When Al5B2P2As5 in R3m, #160 (biaxial ε_∥ = +1%, (0001) plane) is calculated with DFT-r2SCAN, the lattice parameter a is 3.838 Å, the unit cell dimension c is 65.60 Å, the mass per unit volume is 3.531 g cm⁻³, the average nearest-neighbor distance ⟨d_NN⟩ is 2.287 Å, the minimum first-shell distance around P is 2.292 Å and the maximum first-shell P–neighbour separation r_max is 2.368 Å.
When germanium tetrafluoride in I-43m, #217 (at 2 GPa) is calculated with r2SCAN+D3(BJ), the calculated bandgap energy is 5.90 eV.
When Cd6ZnTe7 in R3m, #160 is calculated with WC (remark: doubtful: it includes the strain energy of another functional's geometry), the ΔE_f is -0.23 eV/atom.
We ran DFT-r2SCAN on Ca2Cu3PdGe2P2 in C2 (+0.8% biaxial strain in the (001) plane) and found that its maximum first-shell Cu–neighbour separation r_max is 2.473 Å and its out-of-plane strain normal to (001) is -0.755 %.
When rubidium tribromide in R-3m, #166 is calculated with DFT-HSE06, the calculated lowest direct bandgap is 3.669 eV, the elastic modulus C11 is 7.67 GPa, the elastic modulus C12 is 5.80 GPa, the elastic modulus C13 is 6.60 GPa, the elastic modulus C33 is 14.33 GPa and the elastic modulus C44 is 0.18 GPa.
When Sc3Au4 in I4/mmm, #139 (lattice parameters set to Sc3Cu4 values) is calculated with MACE-MPA-0 (machine-learned potential), the elastic modulus C44 is 102.8 GPa and the Poisson's ratio (Hill) is 0.366.
When Ba3In2O5Se in P4/mmm, #123 is calculated with DFT-PBEsol, the average volume per atom is 18.5 Å3/atom.
We ran SevenNet-l3i5 (machine-learned potential) on Fe7Ni in Fm-3m, #225 (remark: not the ground state) and found that its VRH shear modulus G is 38.34 GPa, its E_VRH is 106.2 GPa, its elastic modulus C11 is 164.2 GPa, its elastic modulus C12 is 149.0 GPa, its elastic modulus C44 is 94.48 GPa and its Poisson's ratio (Hill) is 0.385.
When Ba3ScBi2O9 in P-3m1, #164 is calculated with TM (remark: doubtful: it includes the strain energy of another functional's geometry), the ΔE_f is -2.38 eV/atom.
When 9R-barium ruthenate in R-3m, #166 is calculated with DFT-r2SCAN, the average volume per atom is 13.7 Å3/atom. When it is measured, the volume is 13.78 Å³/atom (diffraction).
We ran DFT-PBEsol on TaRhCoZn in I-4m2 and found that its density of states within about 0.2 eV of the Fermi energy is 0.368 states/eV per atom and its ⟨v_F⟩ is 5.192 10⁵ m/s.
When Mn2FePb3 in Cmmm, #65 is calculated with PET-OMat-S (machine-learned potential), the incompressibility is 30 GPa.
We ran rVV10 on C10H10F6ClN2P in C2/m, #12 (strained +4.5% in shear between [100] and [010]) (remark: doubtful) and found that its m_e* is 3.80 mₑ.
We ran MACE-MPA-0 (machine-learned potential) on Y5HfN6 in C2/m and found that its VRH shear modulus G is 126.6 GPa, its E_VRH is 304.9 GPa, its Poisson's ratio (Hill) is 0.204, its v_L (polycrystal) is 7.016 km s⁻¹, its transverse acoustic velocity v_T in polycrystalline form is 4.277 km s⁻¹ and its Debye temperature Θ_D from the average sound velocity is 581.7 K.
We ran DFT-PBEsol on Al2Co5Ni in I4/mmm, #139 (lattice parameters set to Fe2Co5Ni values) and found that its average nearest-neighbor distance ⟨d_NN⟩ is 2.462 Å and its ⟨d_NN⟩ (Al site, 12-fold coordination) is 2.463 Å.
When CH7N7O4 in Pc, #7 is calculated with rVV10 (remark: doubtful), the reciprocal of the direction-averaged inverse hole effective mass is 4.513 mₑ.
When zirconium disilicide in P6422, #181 (lattice parameters set to TaSi2 values) is calculated with PET-OMat-S (machine-learned potential), the elastic modulus C44 is 75.29 GPa, the Poisson's ratio (Hill) is 0.283, the v_L (polycrystal) is 7.806 km s⁻¹, the transverse acoustic velocity v_T in polycrystalline form is 4.292 km s⁻¹ and the Debye temperature Θ_D from the average sound velocity is 581.4 K. As measured, unstrained ZrSi2 (Cmcm) has a Poisson's ratio of 0.22 and a Debye temperature of 678 K.
We ran r2SCAN+SOC on Ga7Sb3As4 in R3m (remark: doubtful: it includes the strain energy of another functional's geometry) and found that its ΔE_f is -0.33 eV/atom.
When TiAg in I41/amd is calculated with RPA@PBEsol (remark: doubtful: it includes the strain energy of another functional's geometry), the ΔE_f is 0.16 eV/atom. In experiments on TiAg (P4/nmm), the formation enthalpy is -3.199 kJ/mol (powder, direct synthesis calorimetry).
When C7H5As in Pc, #7 is calculated with r2SCAN+D3(BJ)-ATM, the m_e* is 2.06 mₑ.
When Fe2GaSi in P4/mmm, #123 is calculated with DFT-PBEsol, the lattice parameter a is 2.771 Å, the unit cell dimension c is 5.666 Å, the mass per unit volume is 7.997 g cm⁻³ and the average nearest-neighbor distance ⟨d_NN⟩ is 2.392 Å.
We ran PET-MAD-S 1.6 (machine-learned potential) on Ba3SiI2 in Immm, #71 and found that its incompressibility is 20 GPa.
We ran r2SCAN+D3(BJ)+SOC on CI3F3Si in C2/m and found that its m_e* is 1.16 mₑ.
When Cr8Co in I4/mmm (+4.5% biaxial strain in the (001) plane) is calculated with MACE-MPA-0 (machine-learned potential), the E(ε) − E(0) is 55.55 meV per atom and the direction-averaged in-plane stress σ_ip (positive for tension) is 15.98 GPa.
When Sn4Si3Ge in P3m1, #156 (biaxial ε_∥ = -0.75%, (0001) plane) is calculated with DFT-HSE06, the average volume per atom is 27.0 Å3/atom.
We ran DFT-PBEsol on Cu2Au3Sb in Cmmm, #65 and found that its incompressibility is 136 GPa.
When Ti2Rh4Ni2B in I4/mmm, #139 is calculated with BEEF-vdW, the average volume per atom is 13.1 Å3/atom.
We ran DFT-r2SCAN on Mg2GeO4 in I-42d and found that its incompressibility is 102 GPa. Experimentally, Mg2GeO4 (phase not stated) has a bulk modulus of 179 GPa.
When ScSnO in P4/nmm, #129 is calculated with MACE-MPA-0 (machine-learned potential), the VRH shear modulus G is 29.08 GPa, the E_VRH is 75.01 GPa, the elastic modulus C11 is 111.9 GPa, the elastic modulus C12 is 36.76 GPa, the elastic modulus C13 is 34.89 GPa and the elastic modulus C33 is 99.17 GPa.
We ran r2SCAN+D3(BJ) on xenon in Im-3m, #229 (at 4 GPa) and found that its average volume per atom is 42.6 Å3/atom.
We ran PET-OMat-S (machine-learned potential) on Ni6InSb in P4/mmm, #123 and found that its average volume per atom is 12.9 Å3/atom.
We ran r2SCAN+rVV10 on La2CoAlO6 in R-3, #148 and found that its calculated bandgap energy is 1.78 eV.